{"compound": "Fe₂Se₃S", "space_group": "P2₁", "method": "HSE06", "calculated bandgap energy [eV]": 1.68}
{"compound": "Ga₄GeTe₂Se₂", "space_group": "C2", "method": "r2SCANh", "cell volume per atom [Å3/atom]": 26.9}
{"compound": "MoVO₅F", "space_group": "P1̄", "method": "Meep, on r2SCAN+U with the gap of HSE06", "extinction ratio of the wire-grid polariser at a wavelength of 248 nm [dB]": 45.3, "transmittance of the wire-grid polariser at a wavelength of 248 nm [%]": 42}
{"compound": "Co₂MgO₄", "space_group": "P4₁22", "method": "r2SCAN", "cell volume per atom [Å3/atom]": 9.7}
{"compound": "Hg₅S₄O₁₄", "space_group": "C2", "method": "rev-vdW-DF2", "net spin moment [μB/atom]": 0.00}
{"compound": "Cu₂BF₇", "space_group": "P1̄", "method": "r2SCAN+U+rVV10", "E_f [eV/atom]": -2.31}
{"compound": "GeSiC₂", "space_group": "P3m1", "method": "r2SCAN", "bulk modulus [GPa]": 209}
{"compound": "Ga₂S₃", "space_group": "Imm2", "method": "r2SCAN+rVV10", "cell volume per atom [Å3/atom]": 21.4, "measured": "Ga2S3 (Cc): volume 21.34 Å³/atom (294 K, diffraction)"}